Computed values

With HSE, we obtain for tetragonal ThSn$_2$S$_4$ in I$\bar{4}$2d, No. 122 a calculated band gap of 1.7 eV.

Experimentally, Al0.5In0.5P (alloy, F-43m) has a smallest direct gap of 2.61 eV (film, 6e+17 carriers per cm³, p-type cladding layer in laser structure, photoreflectance). Calculations on orthorhombic InAlP$_2$ in Pmc2$_1$, No. 26 with HSEsol yield a calculated band gap of 2.1 eV.

Calculations on tetragonal RbZn$_4$SbAs$_2$ in P4/nmm, No. 129 with HSE yield a calculated band gap of 0.2 eV.

With r²SCAN, we obtain for tetragonal NaRu$_2$P$_2$ in I4/mmm, No. 139 a calculated band gap of 0.0 eV.

With r²SCAN+rVV10, we obtain for triclinic Sr$_4$Ag$_2$C$_6$Se$_5$ in P$\bar{1}$, No. 2 a calculated band gap of 0.0 eV.

With r²SCAN+U, we obtain for rhombohedral La$_3$Mn$_2$Sb$_3$O$_{14}$ in R$\bar{3}$m, No. 166 a calculated band gap of 1.6 eV.

When RbCu2VS4 (Ama2) is measured, the band gap is 1.45 eV (optical measurement). Calculations on RbCu2VS4 in Ama2 with HSE yield a calculated band gap of 2.1 eV.

With r²SCAN, we obtain for orthorhombic Ca$_2$NbO$_4$ in Cmmm, No. 65 a calculated band gap of 0.0 eV.

With r²SCAN, we obtain for LaPd2Sn2 in P4/nmm a calculated band gap of 0.0 eV.

In experiments on RuSe2 (pyrite, Pa-3), the optical gap is 1.0 eV (polycrystal). With HSE, we obtain for monoclinic RuSe$_2$ (ruthenium diselenide) in P2$_1$/m, No. 11 a calculated band gap of 0.9 eV.

With r²SCAN+rVV10, we obtain for monoclinic BiAs$_3$Te$_6$ in Cm, No. 8 a calculated band gap of 0.6 eV.

With evGW0, we obtain for cubic Ba$_2$GaTaO$_6$ in Fm$\bar{3}$m, No. 225 a calculated band gap of 6.1 eV.

Calculations on tetragonal SrMn$_2$SiP in P4/mmm, No. 123 with GGA-PBE yield a calculated band gap of 0.0 eV.

With HSE, we obtain for NH4SnN2I3 in R3m a calculated band gap of 2.5 eV.

With GGA-PBE, we obtain for Ta4N5 in I4/m a calculated band gap of 0.0 eV.

With GGA-PBE, we obtain for monoclinic Ca$_2$CrSnO$_6$ in P2$_1$/c, No. 14 a calculated band gap of 0.0 eV.

With GGA-PBE, we obtain for hexagonal Ru$_2$OsIr$_3$Zn$_2$ in P$\bar{6}$m2, No. 187 a calculated band gap of 0.0 eV.

Calculations on monoclinic Ba$_2$CuPdO$_4$ in C2/m, No. 12 with r²SCAN+rVV10 yield a calculated band gap of 1.3 eV.

Calculations on tetragonal LuZnSn$_2$ in P4/nmm, No. 129 with r²SCAN yield a calculated band gap of 0.0 eV.

With DD-r²SCANH, we obtain for triclinic ScB$_2$CO$_6$ in P$\bar{1}$, No. 2 a calculated band gap of 6.6 eV.

With HSE, we obtain for monoclinic NaNiAlO$_4$ in P2/m, No. 10 a calculated band gap of 2.4 eV.

Calculations on Na3TaTe4 in P-43m with r²SCAN yield a calculated band gap of 2.2 eV.

Calculations on BaMgSi in P4/nmm with HSE yield a calculated band gap of 0.0 eV.

Calculations on monoclinic CsAgFeF$_6$ in C2/c, No. 15 with r²SCAN+U yield a calculated band gap of 1.0 eV.

With HSE, we obtain for rhombohedral CsMgF$_3$ (caesium magnesium fluoride) in R$\bar{3}$m, No. 166 a calculated band gap of 9.1 eV.

Calculations on rhombohedral Fe$_8$N$_7$ in R$\bar{3}$m, No. 166 with r²SCAN yield a calculated band gap of 0.0 eV.

With r²SCAN, we obtain for CaZrF6 in P21/m a calculated band gap of 6.8 eV.

Calculations on tetragonal MgIn$_2$Te$_4$ (magnesium indium telluride) in I$\bar{4}$2m, No. 121 with r²SCAN+rVV10 yield a calculated band gap of 0.9 eV.

With HSE, we obtain for monoclinic AuGaCl$_4$ in C2/m, No. 12 a calculated band gap of 4.1 eV.

With r²SCAN, we obtain for rhombohedral RhO(OH) (rhodium(III) oxide hydroxide) in R3m, No. 160 (nonmagnetic calculation) a calculated band gap of 1.6 eV.

With r²SCAN, we obtain for FeO2 in P-31m a calculated band gap of 0.0 eV.

With HSE, we obtain for hexagonal Na$_3$Ra$_2$BaP$_3$ in P6$_3$/mcm, No. 193 a calculated band gap of 1.4 eV.